First-principles data

We ran HSE06 hybrid DFT on orthorhombic potassium platinum telluride (K2PtTe2) [Cmc21] and found that its calculated band-gap energy is 1.86 eV.
We ran r2SCAN meta-GGA on hexagonal indium vanadium nickel selenide (In3VNi2Se6) [P-62m] and found that its calculated band-gap energy is 0.00 eV.
We ran r2SCAN+rVV10 on tetragonal Mo-Co compound MoCo [P4/mmm] (constrained to the MoIr lattice) and found that its calculated band-gap energy is 0.00 eV.
When tetragonal W-Ni-In compound WNi6In [P4/mmm] is calculated with DFT-LDA, the calculated band-gap energy is 0.00 eV.
When α-rhombohedral boron (under uniaxial strain of -0.75% in the [11-20] direction) is calculated with HSE06 hybrid DFT, the calculated band-gap energy is 2.11 eV. As measured, unstrained B (phase not stated) has a band gap of 1.6 eV.
We ran r2SCAN+rVV10 on rhombohedral ordered Bi2Se0.5Te2.5 [R-3m] (under uniaxial strain of -1.6% in the [1-100] direction) and found that its calculated band-gap energy is 0.57 eV.
When trigonal potassium thorium bromide (K2ThBr6) [P-31m] is calculated with HSE06+D3(BJ), the calculated band-gap energy is 5.53 eV.
We ran LAK on monoclinic ordered Mg0.8Cd0.2O [C2/m] (constrained to the Mg4ZnO5 lattice) and found that its calculated band-gap energy is 4.26 eV.
When rhombohedral ordered Cd0.2Mg0.4Zn0.4Se [R3m] is calculated with HISS+SOC, the calculated band-gap energy is 2.53 eV.
When rhombohedral magnesium tantalum nitride (MgTaN2) [R-3m] is calculated with HSEsol+SOC, the calculated band-gap energy is 0.00 eV.
When rhombohedral indium bismuth selenide (In2BiSe) [R-3m] (constrained to the In2BiTe lattice) is calculated with optB86b-vdW, the calculated band-gap energy is 0.00 eV.
When tetragonal Zr-Ni-Al compound ZrNi6Al [P4/mmm] ((110) in-plane biaxial strain of +1.5%) is calculated with HSE06 hybrid DFT, the calculated band-gap energy is 0.00 eV.
We ran rVV10 on La2H2ClI3 [P3m1] and found that its calculated band-gap energy is 2.93 eV.
When monoclinic PbZnSn4S2Te4 [Cm] is calculated with HSE06 hybrid DFT, the calculated band-gap energy is 0.80 eV.
When rhombohedral BaCsN3O6 [R3] is calculated with r2SCAN0+SOC, the calculated band-gap energy is 5.32 eV.
When monoclinic barium bismuth oxide (BaBi2O4) [C2/m] (at p = 6 GPa) is calculated with rev-vdW-DF2, the calculated band-gap energy is 2.47 eV.
When rhombohedral NbLi3S3Te [R3m] is calculated with DSH, the calculated band-gap energy is 4.33 eV.
When tetragonal magnesium potassium indium sulfide (Mg2KInS4) [I-42m] is calculated with HSE06 hybrid DFT, the calculated band-gap energy is 3.40 eV.
When SrCa3S4 [P4/mmm] (+0.75% uniaxial strain along [110]) is calculated with DD-r2SCANH, the calculated band-gap energy is 4.20 eV.
When tetragonal Cd4SbAsI2 [I-4] is calculated with HSE06 hybrid DFT, the calculated band-gap energy is 1.40 eV.
We ran r2SCAN meta-GGA on CeCoGe3 [I4mm] (+1% uniaxial strain along [100]) and found that its calculated band-gap energy is 0.00 eV. Measurements on unstrained CeCoGe3 (I4mm) find a band gap of 0 eV (a metal, no gap).
We ran DFT (PBEsol) on monoclinic CdSrBaTeO6 [Cm] and found that its calculated band-gap energy is 1.60 eV.
We ran DFT-LDA on trigonal Ti3TeO5 [P31m] and found that its calculated band-gap energy is 1.33 eV.
We ran OFR2 on SiSe2 [P-3m1] and found that its calculated band-gap energy is 0.55 eV. Measurements on SiSe2 (phase not stated) find a band gap of 2.4 eV.